DFT results

[learned potential, on a structure that it relaxed and DFT didn't] (001) Sc₃NiC₄ surface in Immm, #71: E_ads(N) from an ML potential on its own relaxed geometry without DFT relaxation = -0.72 eV
[HSE (33% exact exchange) with charged-cell correction] zinc-doped GaAs containing 5 mol% GaP, with a dopant concentration of 10^16 cm⁻³, after growth in 10^−2 bar of hydrogen at 700 °C and anion share 0.89 followed by annealing at 500 °C: acceptor level EA = 0.0248 eV
[r2SCAN+rVV10] Rb₂PtAs₂ in Cmcm, #63: formation energy from the elements = -0.60 eV atom⁻¹
[an optimally tuned hybrid with spin-orbit coupling] Li4TeCl2 in Fddd: theoretical bandgap energy = 5.77 eV
[r²SCAN] KLaBe₄N₄ in I4/mcm, #140: formation energy from the elements = -1.17 eV atom⁻¹
[r2SCAN+rVV10] (111) NiIn₂ surface in Fm3̄m, #225, NSP calculation: surface formation energy = 1.19 J/m^2
[r2SCAN+rVV10] GaAlAsP in P3m1, #156: formation energy from the elements = -0.54 eV atom⁻¹
[r²SCAN] PaRu₃B in Pm3̄m, #221: formation energy from the elements = -0.63 eV atom⁻¹
[VASP (PBEsol with hybrid band edges)] 10^20.5 cm⁻³ Ag-doped ZnTe from growth at 1000 °C and anion share 1 (remark: in holes, at the solubility limit): log10 of the doping limit in cm⁻³ = 19.47
[PBEsol] Rh₄Ir₅Au in P4mm, #99: calculated density = 18.46 g cm⁻³, electronic DOS g(EF) = 1.01 per eV per atom
[the study of a defect (r2SCAN+rVV10, against HSE06's band edges, with one trapped carrier's self-interaction removed)] ZnBeS2 in I-42d, P on S's site: ΔHf of the defect at EF = E_VBM + Eg/2 in its most favorable growth limit = 0.80 eV
[r²SCAN] C15 ThIr₂: formation energy from the elements = -0.86 eV atom⁻¹ [observed: formation enthalpy -234 kJ/mol (high-temperature direct synthesis calorimetry)]
[r²SCAN] NaTh₃As₄ in R3̄m, #166: net magnetization = 0.00 Bohr magnetons per atom
[PET-MAD (on structures that it relaxed, not DFT)] (101) Pt₅Au surface in P4/mmm, #123: dissociative adsorption barrier of gas-phase H₂O (MLIP, on MLIP-relaxed structures) = 0.20 eV, dissociation barrier of adsorbed H₂O (MLIP, on MLIP-relaxed structures) = 0.81 eV
[HSE06] Zn₂NBr in Pna2₁, #33: theoretical minimum vertical gap between the valence and conduction bands = 3.35 eV [observed: band gap 3.28 eV]
[r2SCAN+rVV10] CaBi₂O₆ in P3̄1m, #162: theoretical bandgap energy = 1.60 eV
[r2SCAN+U] 2H-BaNiO3 in P63/mmc: formation energy from the elements = -1.88 eV atom⁻¹
[PBE] TiFeSb in F4̄3m, #216: net magnetization = 0.32 Bohr magnetons per atom
[r2SCAN+rVV10] (101) cristobalite-like germanium diselenide surface in I4̄2d, #122: surface formation energy = 0.55 J/m^2
[r²SCAN] Sc₅C₂O₃ in I4/mmm, #139: calculated density = 4.21 g cm⁻³, E_compound − E_competing phases = 22 meV/atom, energy of cohesion = 6.73 eV atom⁻¹, electronic DOS g(EF) = 0.19 per eV per atom
[r²SCAN] RuAl₃ in P6₃/mmc, #194: calculated density = 4.96 g cm⁻³, E_compound − E_competing phases = 14 meV/atom, energy of cohesion = 4.85 eV atom⁻¹, electronic DOS g(EF) = 0.24 per eV per atom
[r2SCAN+rVV10] Yb₄AuGa₃ in Im3̄m, #229: formation energy from the elements = -0.70 eV atom⁻¹
[vdW-DF3-opt2] CsIrP in P4/nmm: calculated density = 6.45 g cm⁻³, E_compound − E_competing phases = -6 meV/atom, electronic DOS g(EF) = 0.55 per eV per atom
[r2SCAN+rVV10] (001) CsHf₃Sb₂ surface in P4/mmm, #123: surface formation energy = 0.41 J/m^2